Computed values

| Formula | Symmetry | Method | Volume per atom [Å³/atom] | experiment |
|---|---|---|---|---|
| Hf4CN3 | Cmmm | DFT-PBE | 11.9 | - |
| Mg<sub>6</sub>S<sub>4</sub>TeSe | P3 | PET-MAD-S 1.6 (machine-learned potential) | 24.9 | - |
| Ta<sub>3</sub>Nb<sub>2</sub>WC<sub>6</sub> | P-62m | DFT-PBEsol | 11.1 | - |
| ordered SiSe<sub>1.5</sub>S<sub>0.5</sub> | C2 | SevenNet-l3i5+D3(BJ) (machine-learned potential) | 24.1 | - |
| ZrTaIr<sub>2</sub>Si<sub>2</sub> | Pmn2<sub>1</sub> | DFT-r2SCAN | 15.3 | - |
| GaAlS<sub>3</sub> | R-3 | DFT-PBEsol | 17.5 | - |
| In<sub>2</sub>AlAs<sub>3</sub> | I-4m2 | DFT-PBEsol | 26.3 | - |
| cupric oxide | P4<sub>2</sub>/mmc | DFT-PBEsol | 10.8 | CuO (C2/c): volume 10.13 Å³/atom (diffraction) |
| boron nitride | P-6m2 | DFT (LDA) | 8.5 | BN (F-43m): volume 5.91 Å³/atom (diffraction) |
| Tl<sub>6</sub>Al<sub>5</sub>GaS<sub>3</sub>Se<sub>9</sub> | P31m | PBE+D3(BJ) | 26.8 | - |
| indium | Im-3m | DFT-PBEsol | 25.8 | In (I4/mmm): volume 25.49 Å³/atom (diffraction) |
| Zr2TiN3 | P-3m1 | DFT-PBEsol | 11.0 | - |